Crystal  Space group  Case  Functional  Remark  Work function [eV]  experiment
In₂Ca₂SrGe (0 1 0)  Cmcm, orthorhombic  film thickness 11.7 Å  DFT-r2SCAN  -  2.74  -
α-FeSi₂ (1 1 0)  -  film thickness 5.7 Å  optB86b-vdW  -  5.01  FeSi2 (Cmce): work function 4.7 eV (film, ultraviolet photoelectron spectroscopy)
Al₂C (112̄0)  P3̄m1, trigonal  film thickness 7.7 Å  DFT-r2SCAN  -  4.62  -
AlFeMnMo (1 1 0)  F4̄3m, cubic  film thickness 8.2 Å  DFT-PBEsol  -  4.85  -
LaScCu4  P6/mmm  (10-10) surface, 14.6 Å film  rev-vdW-DF2  -  4.15  -
Zr3N  R-3c  (10-10) surface, 8.1 Å film  r2SCAN+D3(BJ)-ATM  -  3.04  -
RhIr₂  -  film with its surfaces parallel to the (001) planes, about 11 Å thick, with gold in place of the outermost rhodium  DFT (LDA)  -  5.85  -
Mo₆Ta₂Ti (101̄0)  P3̄1m, trigonal  film thickness 13.3 Å  r2SCAN+SOC  -  4.58  -
UOSe (1 0 0)  P4/nmm, tetragonal  film thickness 3.8 Å  PBEsol+SOC  doubtful  4.35  -
TaRhP  Pnma  (001) surface, 10.7 Å film  DFT-HSE06  -  4.35  -
CuCa₂Ge₂ (0 1 0)  C2/m, monoclinic  film thickness 8.6 Å  SOGGA  -  3.32  -
Ag₃Mg (0001)  P6₃/mmc, hexagonal  film thickness 7.1 Å  DFT-r2SCAN  -  4.25  -
PdPtCa₂ (1 1 0)  Fm3̄m, cubic  film thickness 4.9 Å  HSEsol  -  3.03  -
In₂Ti (1 0 0)  Cmmm, orthorhombic  film thickness 6.3 Å  DFT-HSE06  -  4.09  -
Al₂Cu₂Ni (0 1 0)  Cm, monoclinic  film thickness 3.5 Å  r2SCAN+rVV10  -  4.31  -
InCu₂Ce (1 1 0)  Fm3̄m, cubic  film thickness 7.0 Å  DFT-PBEsol  -  3.24  -
Ti3Rh  Cmcm  (001) surface, 17.5 Å film  vdW-DF3-opt1  -  4.36  -
MoZr₅ (1 1 0)  P4/mmm, tetragonal  film thickness 9.3 Å  DFT-r2SCAN  -  4.01  -
CaPdAgSi2  I-4m2  (100) surface, 6.3 Å film  DFT-r2SCAN  -  4.15  -
PdPt₃ (0001)  P6₃/mmc, hexagonal  film thickness 9.3 Å  HISS  -  5.80  -
AgCuZn2  R-3m  (11-20) surface, 8.2 Å film  DFT-r2SCAN  -  4.03  -
AlMg₂Ca₃ (1 1 0)  P4/mmm, tetragonal  film thickness 10.8 Å  r2SCAN+rVV10  -  3.20  -
VTi₂Zr₂N₅ (1 1 0)  I4mm, tetragonal  film thickness 4.4 Å  DFT-r2SCAN  -  2.47  -
ZnAg₄Au₅ (1 1 0)  P4/mmm, tetragonal  film thickness 8.1 Å  DFT-HSE06  -  4.35  -